Calculated properties

compound	space group	system	functional	remark	result	lab value
chromium(III) fluoride (CrF3)	R-3c	-	r2SCAN+U	-	largest altermagnetic splitting 0.08 eV; mean altermagnetic splitting 0.015 eV; lead of the best altermagnetic order over the best other 2.6 meV per magnetic atom	-
Li2NbH6(10-10) surface	P-62m	-	r²SCAN	-	work function 2.57 eV	-
Sr2EuBiO6	P21/c	-	r²SCAN	-	formation energy -2.47 eV/atom	-
clinopyroxene magnesium metagermanate	C2/c	-	HSE06	-	theoretical least direct gap 4.73 eV	MgGeO3 (Pbca): optical gap = 5.68 eV (polycrystal, 295 K, diffuse reflectance)
Mn2Pd3	I4/mmm	-	r²SCAN	-	net magnetic moment 0.00 μB/atom	-
Sr3AlN3(0001) surface	P63/m	-	r²SCAN	-	surface energy 0.61 J/m2	-
cristobalite-like boron phosphate	-	-	r2SCAN+rVV10	-	shear modulus 67 GPa; Young's modulus 150 GPa	-
CeY4S7	Cm	-	r²SCAN	-	shear modulus 38.1 GPa; Young's modulus 98 GPa	-
Ba3(AsO4)2	R-3m	(01-15) surface	r²SCAN	-	surface energy 0.65 J/m2	-
ScMgIn	P-62m	-	r²SCAN	-	tensile strain at the peak stress 28 %; ideal tensile strength along c 13.3 GPa	-
monoclinic NbTe2	C2/m	-	rev-vdW-DF2	-	volume 26.2 Å³/atom	volume = 26.20 Å³/atom (diffraction)
Y2SeS2	Immm	-	r2SCAN+rVV10	-	volume 27.3 Å³/atom	-
TbVO3	Pnma	-	r2SCAN+U	-	density 7.55 g/cm³; energy above competing phases -66 meV/atom	-
magnesium metasilicate (MgSiO3)	Pbcn	-	diffusion Monte Carlo on cohesion (with LDA's fixed nodes, against r2SCAN)	-	correction by diffusion Monte Carlo to the cohesive energy 0.03 eV per atom	-
K3NaFe2O8	P-3m1	-	r²SCAN	-	net magnetic moment 0.00 μB/atom	-
Ca3Al2N4	C2/c	-	an optimally tuned hybrid	-	theoretical band gap 4.13 eV	-
rock-salt lead polonide	-	-	the RPA on formation and cohesion (on r2SCAN's orbitals)	-	cohesive energy by the RPA 2.96 eV per atom; formation energy by the RPA -0.332 eV per atom	-
Li2InO2F	Pmmn	no spin	r²SCAN	-	density 4.87 g/cm³; cohesive energy 4.33 eV/atom	-
Sc2IrO6	P321	-	HSE06	-	formation energy -2.27 eV/atom	-
orthorhombic SiP2	Pbam	-	HSE06	-	theoretical least direct gap 1.87 eV	optical gap = 1.89 eV (300 K, optical absorption)
ZnMo2O4	Fd-3m	-	r2SCAN+U	-	largest atomic moment 1.74 μB; magnetisation 0.00 T; lead of parallel spins over the best other order -226 meV per magnetic atom	-
LaNb7O12	P21/c	(111) surface	r²SCAN	may be polar	surface energy 1.47 J/m2	-
Dy2PdGe(012) surface	P21/m	-	r²SCAN	-	surface energy 1.09 J/m2	-
ErNiAl4	Cmcm	-	r2SCAN+DMFT at 600 K with a fixed double counting, paramagnetic	4f levels left out; 4f moments left out	paramagnet's gap by DMFT 0.0 eV; mass enhancement by DMFT 1.00; electronic heat capacity coefficient γ by DMFT, per formula unit 3.9 mJ/(mol K²); largest instantaneous local moment along one axis by DMFT 0.91 μB; paramagnet's largest lasting local moment along one axis by DMFT 0.00 μB	-
Ca2CdAs2	Cmc21	-	HSE06+D3	-	volume 23.8 Å³/atom	volume = 25.44 Å³/atom (296 K, diffraction)
TaAlB	Cmcm	-	r²SCAN	-	formation energy -0.55 eV/atom	-
AgAlSnSe4	I-4	-	r2SCAN+rVV10	-	bulk modulus 35 GPa	-
Sn5Se6(100) surface	C2/m	-	r2SCAN+rVV10	-	surface energy 0.27 J/m2	-
BaCa2Br6	P-31m	-	r²SCAN	-	net magnetic moment 0.00 μB/atom	-
Mn2FeGe3	Cmmm	-	r²SCAN	-	bulk modulus 128 GPa	-
CsPO2F2	Pnma	-	diffusion Monte Carlo on cohesion (with LDA's fixed nodes)	-	cohesive energy by diffusion Monte Carlo 4.67 eV per atom	-
Ca3PCl3 perovskite	-	-	diffusion Monte Carlo on cohesion (with LDA's fixed nodes, against r2SCAN)	-	correction by diffusion Monte Carlo to the cohesive energy -0.15 eV per atom	-